Simulation summary

Crystal, Space group, Case, Theory, Remark, Result, experimental value
PdNi, R-3m, -, PBEsol, -, cell parameter a 2.652 Å; cell length c 12.51 Å, -
NbBi, "I4_1md, tetragonal", "(110) face, film 6.8 angstroms in thickness", WC, -, calculated electronic band gap 0.00 eV, -
ordered AlP0.25As0.75, "Amm2, orthorhombic", "neutral Al vacancy (V_{Al}) (next to 4 As), calculated in a cell of 64 atoms", PBEsol, "doubtful: the moment doesn't fit the electron count, so bands are partly filled on this k-mesh", cell spin magnetic moment 0.506 μB; maximum spin magnetic moment on a single atom 0.051 μB, -
AuCuSn2, Pnnm, "(100) surface, 10.5 Å film", PBEsol, doubtful, density of states within about 0.2 eV of the Fermi energy 0.419 states/eV per atom, -
zinc-blende GaN, F-43m, "Al substituting for Ga, 1 in 16", PBE0, -, calculated maximum gap around the Fermi energy 3.865 eV; calculated energy gap between occupied and unoccupied states 3.865 eV, "undoped GaN (zincblende, F-43m): band gap 3.24 eV (300 K, direct)"
SnCuS2, "P4mm, tetragonal", "two-dimensional structure, 1-layer slab", rSCAN, -, calculated electronic band gap 0.00 eV, -
β-tin-type InSb, I-4m2, "(100) surface, 17.9 Å film", r²SCAN, -, specific surface energy 0.39 J/m², -
ordered LiTa0.5Nb0.5O3, "I4mm, tetragonal", -, r²SCAN, doubtful: it includes the strain energy of another functional's geometry, "energy of mixing ΔE_mix (reference states: LiNbO3 and LiTaO3, both in space group P4mm) 2.681 meV/atom", -
Pb2AlTaO6, "P4/mmm, tetragonal", "Cl-on-O substitution (Cl_{O}) (next to 1 Al and 1 Ta), substituted fraction x = 1/18", PBE, -, energy of substitution 3.51 eV, -
hexagonal close-packed Zr, -, "(0001) face, film 12.9 angstroms in thickness", PBEsol, -, density of states within about 0.2 eV of the Fermi energy 1.285 states/eV per atom, -
CaGe, "Cmcm, orthorhombic", "(001) face, film 7.9 angstroms in thickness", r²SCAN, -, specific surface energy 0.80 J/m², -
Re3Ni, -, "(0001) surface slab, thickness ~9 Å, Co replacing the outermost Ni atoms", PW91, -, magnetic moment per atom 0.09 μB per atom, -
HCdOCl, P63mc, "neutral Cd vacancy, 32-atom cell, from the pure elements", MACE-MPA-0 (machine-learned potential), -, defect formation energy 4.41 eV, -
ordered Ge0.8125Si0.1875, "Cm, monoclinic", "neutral Si vacancy (V_{Si}) (site 1 of 2), 32-atom supercell, Ge-rich conditions", PBE, doubtful, defect formation energy 2.16 eV, -
ordered YSc3Al0.5In0.5N5, "P1, triclinic", -, HSE06, -, calculated electronic band gap 1.51 eV, -
AuZnGa, -, "(10-10) film, about 12 Å thick (on the ordered crystal's own axes)", r²SCAN, -, density of states within about 0.2 eV of the Fermi energy 0.349 states/eV per atom, -
Ag2CuSn, "P2_1/m, monoclinic", -, PET-MAD-S 1.6 (machine-learned potential), -, frequency of the lowest Γ-point optical mode (negative values denote imaginary frequencies) 62.15 1/cm, -
ordered In0.5Al0.5N, "P3m1, trigonal", "(11-20) face, film 8.3 angstroms in thickness", PBE, doubtful: it includes the strain energy of another functional's geometry, specific surface energy 1.39 J/m², -
pyrite-type IrS2, -, -, PBEsol, -, density of states within about 0.4 eV of the Fermi energy 0.665 states/eV per atom, -
LuTaO4, "C2/m, monoclinic", -, r²SCAN, doubtful, directionally averaged hole effective mass (harmonic mean) 6.510 m_0, -
ordered HfVGe0.5Si0.5, "P4mm, tetragonal", "neutral vanadium self-interstitial, 24-atom simulation cell, with respect to the elemental phases", revPBE, doubtful: it includes the strain energy of another functional's geometry, defect formation energy 5.30 eV, -
ordered GeS0.25Te0.25Se0.5, "Pm, monoclinic", -, rVV10, -, volumetric mass density 4.896 g/cm^3; average nearest-neighbor distance ⟨d_NN⟩ 2.584 Å; cell parameter a 4.581 Å; b 3.974 Å; cell length c 11.33 Å; lattice parameter β (conventional cell) 90.59 °, -
CdZnCl4, C2/m, "sheet, 2 layers", PET-OMAD-S+D3(BJ) (machine-learned potential), -, energy of cleavage 0.30 J/m², -
CrF2, "P2_1/c, monoclinic", -1.2% biaxial strain in the (100) plane, PBE0, -, calculated maximum gap around the Fermi energy 4.429 eV; calculated energy gap between occupied and unoccupied states 4.429 eV; maximum spin magnetic moment on a single atom 3.098 μB, "unstrained CrF2 (monoclinic distorted rutile, P21/c): ordered moment 3.6 μB (for Cr, neutron powder diffraction)"